Computed values

At the r2SCAN meta-GGA level, BaPdHgIn (R3m) shows a ρ of 8.007 g/cm3, an average distance from each atom to its closest neighbor of 2.943 Å, a unit-cell parameter a of 4.779 Å, a unit cell dimension c of 17.59 Å and a mean distance between the mercury site and the 6 closest atoms of 2.900 Å.

At the r2SCAN meta-GGA level, Ba3Mg3SbAs2H3 (No. 146) shows a ρ of 4.439 g/cm3, an average distance from each atom to its closest neighbor of 2.296 Å, a unit-cell parameter a of 7.938 Å, a unit cell dimension c of 15.62 Å, a mean interatomic distance between arsenic and its 3 nearest neighbouring atoms of 2.632 Å and a mean interatomic distance between antimony and its 3 nearest neighbouring atoms of 2.807 Å.

At the r2SCAN meta-GGA level, Zr3InN (No. 221) shows a ρ of 7.293 g/cm3, an average distance from each atom to its closest neighbor of 2.441 Å, a unit-cell parameter a of 4.509 Å and a mean distance between the zirconium site and the 2 closest atoms of 2.254 Å.

According to r2SCAN meta-GGA, Rh3CuGa2 (No. 164) has a ρ of 10.73 g/cm3, an average distance from each atom to its closest neighbor of 2.550 Å, a unit-cell parameter a of 4.205 Å, a unit cell dimension c of 5.174 Å and a mean distance between the copper site and the 14 closest atoms of 2.736 Å.

In experiments on unstrained PbTiO3 (P4mm), the density is 7.9 g/cm³ (single crystal). At the r2SCAN meta-GGA level, tetragonal PbTiO3 (uniaxial strain ε = -1.2% along [100]) shows a ρ of 7.642 g/cm3, an average distance from each atom to its closest neighbor of 1.989 Å, a shortest center-to-vertex distance in the Pb coordination polyhedron of 2.486 Å, a maximum distance from Pb to its first-shell neighbors of 2.799 Å and an average strain perpendicular to the loading direction of 1.134 %.

At the HSE06 hybrid DFT level, KNaCu2Se2 (No. 164) shows a ρ of 4.290 g/cm3, an average distance from each atom to its closest neighbor of 2.694 Å and a mean interatomic distance between selenium and its 3 nearest neighbouring atoms of 2.408 Å.

According to HSE06 hybrid DFT, Mg3SOSe (Cc) has a ρ of 2.865 g/cm3, an average distance from each atom to its closest neighbor of 2.166 Å, a unit-cell parameter a of 6.461 Å, a b-axis lattice constant of 11.67 Å, a unit cell dimension c of 6.458 Å and a β (conventional cell) of 107.8 deg.

At the r2SCAN meta-GGA level, CuBSSe (No. 24) shows a ρ of 4.995 g/cm3, an average distance from each atom to its closest neighbor of 2.067 Å, a unit-cell parameter a of 5.033 Å, a b-axis lattice constant of 5.236 Å, a unit cell dimension c of 9.354 Å and a mean distance between the boron site and the 4 closest atoms of 2.017 Å.

At the DFT (PBEsol) level, ordered Hf0.25Zr0.75Pb2 (No. 8) shows a ρ of 11.87 g/cm3, an average distance from each atom to its closest neighbor of 3.068 Å, a unit-cell parameter a of 8.551 Å, a b-axis lattice constant of 8.715 Å, a unit cell dimension c of 8.201 Å and a β (conventional cell) of 105.0 deg.

At the r2SCAN meta-GGA level, TaPd5 (No. 65) shows a ρ of 13.01 g/cm3, an average distance from each atom to its closest neighbor of 2.721 Å, a unit-cell parameter a of 3.952 Å, a b-axis lattice constant of 11.62 Å, a unit cell dimension c of 3.962 Å and a mean distance between the tantalum site and the 12 closest atoms of 2.751 Å.

At the HSE06 hybrid DFT level, AgCuZnSiS4 (I-4) shows a ρ of 4.154 g/cm3, an average distance from each atom to its closest neighbor of 2.245 Å, a unit-cell parameter a of 5.307 Å, a unit cell dimension c of 11.16 Å and a mean distance between the sulfur site and the 4 closest atoms of 2.346 Å.

At the r2SCAN meta-GGA level, SrSiAsP (No. 24) shows a ρ of 3.797 g/cm3, an average distance from each atom to its closest neighbor of 2.489 Å, a unit-cell parameter a of 6.933 Å, a b-axis lattice constant of 7.003 Å, a unit cell dimension c of 7.985 Å and a mean interatomic distance between arsenic and its 2 nearest neighbouring atoms of 2.341 Å.

According to r2SCAN meta-GGA, Ba3SrHf2Se6S2 (No. 5) has a ρ of 5.048 g/cm3, an average distance from each atom to its closest neighbor of 2.630 Å, a unit-cell parameter a of 11.23 Å, a b-axis lattice constant of 7.899 Å, a unit cell dimension c of 10.35 Å and a β (conventional cell) of 91.31 deg.

Experimentally, LaCuOTe (P4/nmm) has a = 4.178 Å (single crystal, 153 K, single-crystal X-ray diffraction). According to r2SCAN meta-GGA, LaCuOTe (No. 129) has a ρ of 7.022 g/cm3, an average distance from each atom to its closest neighbor of 2.524 Å, a unit-cell parameter a of 4.178 Å, a unit cell dimension c of 9.376 Å and a mean distance between the lanthanum site and the 4 closest atoms of 2.401 Å.

At the r2SCAN meta-GGA level, InGaV2As4 (No. 38) shows a ρ of 4.960 g/cm3, an average distance from each atom to its closest neighbor of 2.489 Å, a unit-cell parameter a of 4.122 Å, a b-axis lattice constant of 8.286 Å, a unit cell dimension c of 11.49 Å and a mean interatomic distance between vanadium and its 4 nearest neighbouring atoms of 2.480 Å.

When AlP (cubic, F-43m) is measured, the density is 2.4 g/cm³ (300 K). At the r2SCAN meta-GGA level, AlP (No. 136) shows a ρ of 2.247 g/cm3, an average distance from each atom to its closest neighbor of 2.352 Å, a unit-cell parameter a of 6.634 Å, a unit cell dimension c of 3.893 Å and a mean distance between the phosphorus site and the 4 closest atoms of 2.369 Å.